Task: estimate the G0W0@r2SCAN, before the exciton result for SiHCl3 (P63, hexagonal).
Answer: calculated G0W0 band gap without excitonic effects 9.73 eV

Q: What does r2SCAN meta-GGA give for NbVCo2Sn2 (P63/mmc, hexagonal)?
A: The E_f is -0.05 eV per atom.

Q: What does r2SCAN meta-GGA give for K3Fe2S4 (P1)?
A: The volume per atom is 26.7 Å3/atom.

Task: estimate the r2SCAN meta-GGA result for Mn2FeIr (P4/mmm).
Answer: ρ_calc 11.22 g/cm³, energy relative to competing phases 52 meV/atom, cohesive energy of the solid 4.82 eV per atom and electronic density of states at the Fermi level N(E_F) 0.67 per eV per atom

Q: What does r2SCAN meta-GGA give for Th6PdGe2 (I4/mcm, tetragonal)?
A: The volume per atom is 27.4 Å3/atom.

Task: estimate the r2SCAN meta-GGA result for ScMg5Au4 (R-3m).
Answer: volume per atom 18.5 Å3/atom

Q: What does r2SCAN meta-GGA give for Ca4Fe2Al2O11 (C2)?
A: The E_f is -2.70 eV per atom.

Task: estimate the r2SCAN+U result for MoF3 (R32, rhombohedral).
Answer: volume per atom 14.7 Å3/atom
When MoF3 (Pm-3m) is measured, the volume is 14.81 Å³/atom (diffraction).